{"compound": "AlHfRh₂", "space_group": "Fm3̄m", "method": "r2SCAN meta-GGA", "formation enthalpy [eV atom⁻¹]": -1.07}
{"compound": "BeIr₃Zr₃P₂", "space_group": "P6̄2m", "method": "PBEsol, Reuss's bound at 300 K", "B_R (300 K, PBEsol) [GPa]": 223}
{"compound": "CsTeO₃", "space_group": "Fm3̄m", "method": "r2SCAN meta-GGA", "net magnetization [Bohr magnetons per atom]": 0.00}
{"compound": "potassium trichloride", "space_group": "P4/mmm", "method": "r2SCAN+rVV10", "net magnetization [Bohr magnetons per atom]": 0.00}
{"compound": "Rb2WSe4", "space_group": "Pnma", "method": "r2SCAN, of the electrons alone, at long wavelengths", "n_max − n_min": 0.103, "refractive index": 2.162}
{"compound": "NBrO₃", "space_group": "C2", "method": "r2SCAN+D4", "net magnetization [Bohr magnetons per atom]": 0.00}
{"compound": "orthorhombic silicon diselenide", "method": "r2SCAN+D4", "formation enthalpy [eV atom⁻¹]": -0.50, "experiment": "formation enthalpy -180 kJ/mol (298 K, thermochemical tables)"}
{"compound": "AgNa₂AsI₆", "space_group": "R3̄", "method": "r2SCAN meta-GGA", "formation enthalpy [eV atom⁻¹]": -0.70}
{"compound": "SnHgTl₂S₄", "space_group": "I4̄2m", "method": "HSE06 hybrid DFT", "average volume per atom [A^3/atom]": 26.8}
{"compound": "SnBaS₂", "space_group": "P2₁/c", "method": "r2SCAN+rVV10", "effective hole mass m_h* along the direction of largest mass [m₀]": 0.72, "splitting between the top two valence bands at the VBM [eV]": 0.20, "minimum energy separation to the next conduction band for states near the CBM [eV]": 0.21, "smallest energy separation to the next band among states near the valence band maximum [eV]": 0.05, "highest conduction- or valence-band effective mass m* in any direction [m₀]": 1.79}
{"compound": "BiSrKIBr", "space_group": "P4/nmm", "method": "r2SCAN+rVV10", "average volume per atom [A^3/atom]": 35.9}
{"compound": "Hg₂AsF₃", "space_group": "R3̄m", "method": "r2SCAN+rVV10", "net magnetization [Bohr magnetons per atom]": 0.00}
{"compound": "AuAlS2", "space_group": "R-3m", "method": "r2SCAN+rVV10, averaged at 300 K", "avg. m_h* [m₀]": 0.66}
{"compound": "Bi₂PbInPd₄", "space_group": "Cm", "method": "r2SCAN meta-GGA", "formation enthalpy [eV atom⁻¹]": -0.32}
{"compound": "RuTcScSb", "space_group": "P4/nmm", "system": "element: Sb", "method": "a learned potential, harmonic, on a structure that the potential relaxed and DFT didn't", "lowest zone-center optical phonon frequency (MLIP, imaginary shown as negative) [cm-1]": 103, "ω_max(Γ) (MLIP, no LO-TO splitting) [cm-1]": 285, "lowest phonon frequency at cell-doubling wavevectors from a machine-learning potential (negative if imaginary) [cm-1]": 87, "imaginary soft-mode frequency from an ML potential (most negative value, 0 if none) [cm-1]": 0, "phonon ω_max (MLIP) [cm-1]": 293, "⟨ω_ph⟩ (ML potential) [cm-1]": 186}
{"compound": "WKB₃O₈", "space_group": "P1", "method": "r2SCAN meta-GGA", "formation enthalpy [eV atom⁻¹]": -2.43}
{"compound": "SrPtSi", "space_group": "I41md", "method": "r2SCAN meta-GGA", "average volume per atom [A^3/atom]": 22.7}
{"compound": "RuSmGe", "space_group": "Pnma", "method": "r2SCAN meta-GGA", "remark": "4f moments left out", "net magnetization [Bohr magnetons per atom]": 0.00}
{"compound": "Sr₄Cl₅F₃", "space_group": "Pm", "method": "r2SCAN meta-GGA", "optical permittivity ε_opt": 2.81, "minimum optical vibrational frequency [cm-1]": 71, "maximum phonon frequency ω_max [cm-1]": 340}
{"compound": "Sc₂AgNaS₄", "space_group": "C2/m", "method": "r2SCAN, of the electrons alone", "refractive index": 2.580, "n_max − n_min": 0.226}
{"compound": "MgPtIn", "space_group": "F-43m", "method": "r2SCAN meta-GGA", "total solar absorptance of a smooth, flat surface [%]": 24, "localised surface plasmon Q factor (−ε_1/ε_2) for 633 nm light": 2.26, "reflectivity R(λ = 633 nm) [%]": 83, "light transmittance τ_v of a layer of thickness 10 nm under daylight illumination [%]": 42}
{"compound": "D024 Ni₃Ti", "method": "r2SCAN meta-GGA", "density [g/cm^3]": 8.17, "decomposition energy (negative if stable) [meV per atom]": -101, "cohesive energy E_c [eV atom⁻¹]": 5.13, "total density of states (TDOS) at E_F [per eV per atom]": 0.17}
{"compound": "BiSnPdBa", "space_group": "Cmcm", "method": "r2SCAN+rVV10", "average volume per atom [A^3/atom]": 29.0}
{"compound": "InScSe₂", "space_group": "R3̄m", "system": "temperature: 600, bands: hse06, carriers: electrons, doping: 19", "method": "phonons at Γ and the response to a field (r2SCAN+rVV10)", "relative permittivity ε_r (static, AMSET input)": 40.7, "effective phonon energy for polar optical scattering [meV]": 19}